{"compound": "GeZr3O8", "space_group": "#21", "method": "DFT (r2SCAN)", "calculated smallest valence-to-conduction band gap at the same k-point [eV]": 4.300}
{"compound": "MgO", "method": "B3LYP", "calculated smallest valence-to-conduction band gap at the same k-point [eV]": 6.665, "experiment": "band gap = 7.7 eV (direct, optical)"}
{"compound": "HgO", "space_group": "#154", "method": "hybrid DFT (HSE06)", "calculated smallest valence-to-conduction band gap at the same k-point [eV]": 2.416}
{"compound": "WSeS", "space_group": "#8", "system": "+1% biaxial strain in the (001) plane", "method": "GFN1-xTB (tight binding)", "calculated smallest valence-to-conduction band gap at the same k-point [eV]": 1.558, "experiment": "WSeS (alloy, P63/mmc): optical gap = 1.77 eV (1 layer, micro-photoluminescence peak)"}